Compound & Space group & System & measured & Functional & Remark & Result \\
\hline
EuCuSF & #129 & - & - & LDA (VWN) & - & net magnetic moment 1.75 μB/atom \\
SiZr2TiO8 & Cmm2 & - & - & evGW0@r²SCAN & - & calculated band gap 4.43 eV \\
Sn$_{7}$C & #215 & - & - & LDA & - & density of states within about 0.4 eV of the Fermi level 0.357 states/eV per atom; energy of mixing from C and Sn in the Fd-3m structure 406.5 meV/atom \\
Ca$_{6}$SeTe$_{3}$S$_{2}$ & #5 & - & - & r2SCAN & - & hole mass (harmonic mean over directions) 0.405 m_e; highest zone-centre vibration of the computed cell 250.6 cm⁻¹; energy of mixing from Ca6SeTe5 and Ca6SeS5 in the C2/m structure 44.38 meV/atom \\
Al2SSe2 & Cc & - & - & PBE0 & - & calculated band gap 4.39 eV \\
BaBe$_{2}$As$_{2}$ & #139 & - & - & r2SCAN & without LO-TO splitting & highest zone-center phonon frequency 519 cm-1 \\
BaLaPd$_{6}$Au$_{4}$ & #71 & - & - & MACE-MPA-0 (machine-learned potential) & - & bulk modulus 102 GPa \\
KCsLi$_{2}$S$_{2}$ & #99 & - & - & PBEsol & - & lowest optical phonon at the zone centre (negative if imaginary) 76.56 cm⁻¹; mean lattice thermal conductivity at 300 K 1.891 W/(m K); lattice thermal conductivity across the c axis at 300 K 2.417 W/(m K); lattice thermal conductivity along the c axis at 300 K 0.839 W/(m K); mean lattice thermal conductivity at 300 K with a single isotope of each element 1.902 W/(m K); mean electronic relative permittivity 4.015 \\
CdZn$_{3}$Se$_{2}$STe & #8 & - & - & r2SCAN & - & volume 24.8 Å³/atom \\
Cd$_{2}$GeO$_{4}$ & #12 & - & - & PBEsol & doubtful & static dielectric constant 21.3 \\
Mg$_{4}$Zn$_{4}$S$_{7}$Se & #156 & - & - & r2SCAN & - & mean electron effective mass 0.22 m_e \\
Ti$_{2}$InC MAX phase & - & (10-10)-plane biaxial strain: +3.6%, cell clamped out of plane & - & rev-vdW-DF2 & - & density of states within about 0.2 eV of the Fermi level 0.348 states/eV per atom \\
MgGa$_{2}$ & #189 & - & MgGa2 (P63/mmc): volume 19.01 Å³/atom (diffraction) & PET-OMAD-S (machine-learned potential) & - & volume 18.4 Å³/atom \\
BaMg$_{2}$S$_{3}$ & #71 & - & - & WC & doubtful: it includes the strain energy of another functional's geometry & formation energy -1.69 eV/atom \\
SnCd$_{4}$S$_{2}$Te$_{3}$ & #160 & - & - & MACE-MPA-0 (machine-learned potential) & without LO-TO splitting & highest zone-center phonon frequency 217 cm-1 \\
NaCu$_{2}$VSe$_{4}$ & #111 & - & - & r²SCANh & - & calculated band gap 1.56 eV \\
In$_{3}$Al$_{2}$GaSb$_{6}$ & #157 & - & - & r2SCAN & - & formation energy -0.22 eV/atom \\
CdSe & #59 & - & CdSe (wurtzite, P63mc): thermal conductivity 0.09 W/(cm K) (300 K) & PBEsol & - & lowest optical phonon at the zone centre (negative if imaginary) 25.04 cm⁻¹; mean lattice thermal conductivity at 300 K 1.615 W/(m K); mean lattice thermal conductivity at 300 K with a single isotope of each element 1.626 W/(m K) \\
CrCu$_{3}$As$_{2}$ & #115 & - & - & LDA & doubtful & volume 13.2 Å³/atom \\
SrCaAuBi & F-43m & - & - & HSE06 & - & calculated band gap 0.42 eV \\
AuS$_{2}$I & #20 & - & - & PET-OMat-S+D3(BJ) (machine-learned potential) & - & volume 28.1 Å³/atom \\
HfTa$_{2}$W$_{3}$ & #35 & in the TiTa$_{2}$W$_{3}$ lattice & - & HISS+SOC & - & density of states within about 0.2 eV of the Fermi level 0.650 states/eV per atom \\
K$_{2}$GaScO$_{4}$ & #10 & - & - & PBEsol & - & bulk modulus 111 GPa \\
YGe$_{2}$NbO$_{8}$ & #119 & - & - & LDA & - & formation energy -2.65 eV/atom \\